First-principles data

1. FeAs4 (space group #12): PBEsol+DMFT largest paramagnetic-state d-shell local moment at long times 0.062 μ_B, largest instantaneous d-electron local moment 1.508 μ_B
2. Mg3Nb6O11 (space group P-3m1), Ta substituting for Nb, 1 in 12: evGW@r2SCAN calculated width of the largest electronic gap close to E_F 1.346 eV, calculated HOMO-LUMO energy gap ΔE_HL 1.346 eV
3. Rh8Al5Ga3 (space group P1): DFT-PBEsol maximum zone-centre phonon frequency ω_max of the modelled cell 371.8 cm-1, excess enthalpy over a mechanical mixture of P213 RhAl and P213 RhGa -0.961 meV atom⁻¹
4. SbSeCl (space group #156), nanosheet, 1-layer slab: TASK (remark: doubtful) EA 3.81 eV
5. ordered Sn0.4375Ge0.125Si0.4375 (space group #3), Sb dopant on a Sn site (SbSn) (site 4 of 5), 1-in-14 replacement: DFT-r2SCAN DOS near E_F (about ±0.4 eV) 0.186 states/eV per atom
6. Y3RuAu2 (space group #123), neutral Au antisite on the Y site (AuY) (8-fold site), supercell size: 24 atoms, reference: pure elements: DFT-r2SCAN (remark: doubtful) ΔE_f 1.26 eV
7. Pd5BiSe2, In dopant on a Bi site (InBi) in a sheet, 1-in-4 replacement: r2SCAN+SOC (remark: doubtful: it includes the strain energy of another functional's geometry) substitution energy -1.56 eV
8. BiSb2Te4 (space group #166): r2SCAN+D3(BJ) formation energy from the elements -0.10 eV per atom
9. Sc3MnS4 (space group #221): PBEsol+DMFT calculated VBM–CBM gap 0.00 eV
10. Zr2TaWC4 (space group P2/m): DFT-r2SCAN lattice parameter a 5.549 angstrom, cell length b 3.205 angstrom, unit-cell parameter c 5.589 angstrom
11. (001)-oriented CoNi surface (space group #62), d_slab = 9.9 Å: r2SCAN+rVV10 work function φ 4.55 eV
12. (010)-oriented MgHg2S3 surface (space group #44), d_slab = 6.1 Å: DFT-r2SCAN ionization potential (IP) 6.22 eV
13. (11-20)-oriented La2CuSi surface (space group #160), d_slab = 8.4 Å: HISS DOS near E_F (about ±0.2 eV) 0.549 states/eV per atom
14. (11-20)-oriented LaMnSbO6 surface (space group #149), d_slab = 5.1 Å: TASK ionization potential (IP) 6.42 eV
15. ZrMn6Ge6 (space group #191): AM05 DOS near E_F (about ±0.4 eV) 0.613 states/eV per atom, spin polarization ratio near the Fermi energy 6.49 %, largest atomic spin magnetic moment 1.965 μ_B [measured: ordered moment = 2.06 μB (for Mn, 300 K, neutron powder diffraction)]
16. (010)-oriented Ca3Zn2Ge4 surface (space group #12), d_slab = 8.4 Å: vdW-DF3-opt1 DOS near E_F (about ±0.2 eV) 0.355 states/eV per atom
17. TiFeCoGa (space group #216), neutral Fe vacancy (VFe), supercell size: 32 atoms, reference: pure elements: PET-OMat-S (machine-learned potential) ΔE_f 0.80 eV
18. NaTaOCl4 (space group #12): rev-vdW-DF2 cell volume per atom 22.5 Å3/atom
19. tetragonal CsAuBr3 perovskite (space group I4/mmm), (100) surface, 3.8 Å film: DFT-r2SCAN surface energy 0.14 J m-2
20. (0001)-oriented IrRh3Cu3 surface (space group #176), d_slab = 10.8 Å: r2SCAN+SOC calculated VBM–CBM gap 0.00 eV
21. La2Ni4GeSi3 (space group #115), neutral Ge antisite on the Si site (GeSi) (4-fold site), cell size N_atoms = 30: DFT-HSE06 DOS near E_F (about ±0.4 eV) 0.458 states/eV per atom
22. (010)-oriented Sc3Cu surface (space group #62), d_slab = 4.3 Å: DFT-r2SCAN surface energy 1.57 J m-2
23. Pd4Pt2Ge3 (space group Amm2): PET-OMat-S (machine-learned potential) Voigt–Reuss–Hill shear modulus 35.57 GPa, E_VRH 99.34 GPa, maximum zone-centre phonon frequency ω_max of the modelled cell 232.0 cm-1, Poisson's ratio (Voigt–Reuss–Hill average) 0.396, polycrystalline longitudinal elastic wave velocity v_l 4.125 km s⁻¹, speed of sound (shear waves, polycrystal) 1.710 km s⁻¹
24. (10-11)-oriented RhPt2Sn4 surface (space group #166), d_slab = 7.2 Å: DFT-r2SCAN work function φ 4.31 eV
25. Au5InGe (space group #123), Zn dopant on an In site (ZnIn), 1-in-4 replacement: DFT-r2SCAN lattice parameter a 4.359 angstrom, unit-cell parameter c 6.842 angstrom, ⟨d⟩ from the doped site to its 12 NNs 2.902 angstrom, ΔV/V (per-atom volumes) -1.232 %
26. BaCaCdPAs (space group #36): MS0 hole effective mass (harmonic mean over directions) 0.351 mₑ
27. (110)-oriented B2 PtAl surface (space group #221), d_slab = 8.6 Å: PET-OMat-S (machine-learned potential) surface energy 0.92 J m-2
28. BaBrI (space group #189): DFT-r2SCAN formation energy from the elements -2.49 eV per atom
29. (110)-oriented CrFeCoGa surface (space group #216), d_slab = 6.0 Å: DFT-PBEsol (remark: doubtful) work function φ 4.84 eV
30. D019 Ti3Sn, Ag dopant on a Sn site (AgSn), 16.7% Ag doping: DFT-HSE06 (remark: doubtful: the average over energy may be far from the value at the Fermi level itself, and can even change the other way) DOS near E_F (about ±0.4 eV) 0.654 states/eV per atom
31. (10-10)-oriented Zr3RhCo2Ga3 surface (space group #189), d_slab = 6.0 Å: HSEsol work function φ 3.70 eV
32. Rb2LiRhH6 (space group #164): PET-OMat-S (machine-learned potential) cell volume per atom 15.7 Å3/atom